Simulation summary

Crystal & Symmetry & Case & Method & Remark & Result & expt. \\
\hline
RbFeMo2O8 & P-3m1 & (10-10) surface, 9.7 Å film & LDA & - & γ$_{surf}$ 1.81 J/m² & - \\
bismuth oxyselenide(101) surface & I4/mmm & 3.7 Å thick & GGA-PBE & - & VBM depth below vacuum 5.14 eV & Bi2O2Se (I4/mmm): ionisation energy = 5.1 eV (n-type, valence band level) \\
CoCuSn$_{2}$(10$\bar{1}$0) surface & P$\bar{3}$m1 & 3.4 Å thick & GGA-PBEsol & doubtful & density of states N(E) averaged over approximately E$_{F}$ ± 0.2 eV 1.107 states/eV per atom & - \\
AlIn$_{2}$GaAs$_{2}$P$_{2}$ & Cmm2 & - & PET-OMat-S+D3(BJ) (machine-learned potential) & - & excess enthalpy over a mechanical mixture of P$\bar{4}$2m AlIn$_{2}$GaAs$_{4}$ and P$\bar{4}$2m AlIn$_{2}$GaP$_{4}$ 6.670 meV per atom & - \\
Cu$_{4}$BrCl$_{3}$ & P$\bar{4}$3m & - & PBE+SOC & - & m$_{e}$* 0.20 m0 & - \\
SrNi$_{2}$As$_{2}$ & I4/mmm & neutral V$_{As}$ center, +3% biaxial epitaxial strain on (001) (ordered-phase indexing), 25-atom simulation cell, elemental phases as reference & MACE-MPA-0 (machine-learned potential) & - & energy of formation 1.38 eV & - \\
K$_{2}$HgO$_{2}$ & I4/mmm & - & GGA-PBEsol & - & cell volume per atom 21.1 Å³ per atom & volume = 21.47 Å³/atom (diffraction) \\
BiSb$_{3}$Te$_{6}$ & Cm & - & LDA & - & density of states N(E) averaged over approximately E$_{F}$ ± 0.4 eV 0.172 states/eV per atom & - \\